Calculated properties

[DFT-HSE06] Cs2Ge2O3 in I2_13, No. 199: theoretical band gap = 2.4 eV
[an optimally tuned hybrid with spin-orbit coupling] SnIn2O5 in Cmcm, No. 63: theoretical band gap = 3.8 eV
[DFT-HSE06] FeAcO3 in Pm-3m, No. 221: theoretical band gap = 3.7 eV
[DFT-r2SCAN] Lu4Te5 in I4/m, No. 87: theoretical band gap = 0.0 eV
[DFT-HSE06] AsS in Pbcn, No. 60: theoretical band gap = 1.2 eV [measured: AsS (realgar, P21/c): band gap = 2.5 eV]
[B3LYP] Al16Cu16GeTe16S15 in P1, No. 1: theoretical band gap = 1.4 eV
[r2SCAN+rVV10] Pt9As6Te2 in Fm-3m, No. 225: theoretical band gap = 0.0 eV
[DFT-HSE06] HfAl2MgN4 in R-3m, No. 166: theoretical band gap = 2.9 eV
[DFT-HSE06] Dy5Al3O12 in Ia-3d (remark: 4f levels left out): theoretical band gap = 5.5 eV
[DD-RSH-CAM with spin-orbit coupling] LuLaSi2Se6 in R3, No. 146: theoretical band gap = 2.6 eV
[DFT-HSE06] ZnLi2GeSe4 in I-4, No. 82: theoretical band gap = 2.9 eV [measured: ZnLi2GeSe4 (Pc): band gap = 2.5 eV (powder, diffuse reflectance)]
[DFT-HSE06] Ba3Bi2Al2O3 in R32: theoretical band gap = 2.0 eV